Calculated properties

## WN2 [P-6m2]
DFT (PBEsol) results
ΔEf: -0.48 eV/atom

## CuSi₂O₅ [Pmma, No. 51]
r²SCAN+U results
ΔEf: -2.48 eV/atom

## Li₂Al₂CrO₅ [C2/m, No. 12]
r²SCAN+U results
ΔEf: -2.78 eV/atom

## AgGaSnO₂ [Pca2₁, No. 29]
r²SCAN+rVV10 results
ΔEf: -1.31 eV/atom

## lithia [P-62m, No. 189]
r2SCAN meta-GGA results
ΔEf: -1.87 eV/atom
measured: Li2O (Fm-3m): formation enthalpy = -598 kJ/mol (298 K, Kubaschewski thermochemical tables)

## Sb₃Te₅ [P2₁/m, No. 11]
r²SCAN+rVV10 results
ΔEf: -0.11 eV/atom

## Tb₄CoCd [F-43m, No. 216]
r2SCAN meta-GGA results
ΔEf: -0.22 eV/atom

## Ag₂InAlO₄ [C2/m, No. 12]
r2SCAN meta-GGA results
ΔEf: -1.67 eV/atom